First-principles data

In the lab, PbSnO3 (Fd-3m) at ambient pressure shows a volume of 15.39 Å³/atom (diffraction).
Q: What does PET-MAD-S 1.6+D3(BJ) (machine-learned potential) give for PbSnO3 (Pm-3m, No. 221) (external pressure of 10 GPa)?
A: The volume is 12.8 Å³ per atom.

Q: What does PET-OMat-S (machine-learned potential) give for Hf2Nb3N5 (R-3m, No. 166)?
A: The volume is 11.3 Å³ per atom.

Task: estimate the PBE result for AlBi2FeO6 (R3, No. 146) (constrained to the ScBi2FeO6 lattice) (remark: doubtful).
Answer: electron effective mass 4.73 electron masses

Task: estimate the r²SCAN result for a freestanding sheet of InI3.
Answer: lowest optical phonon at the zone centre (negative if imaginary) 39.38 cm⁻¹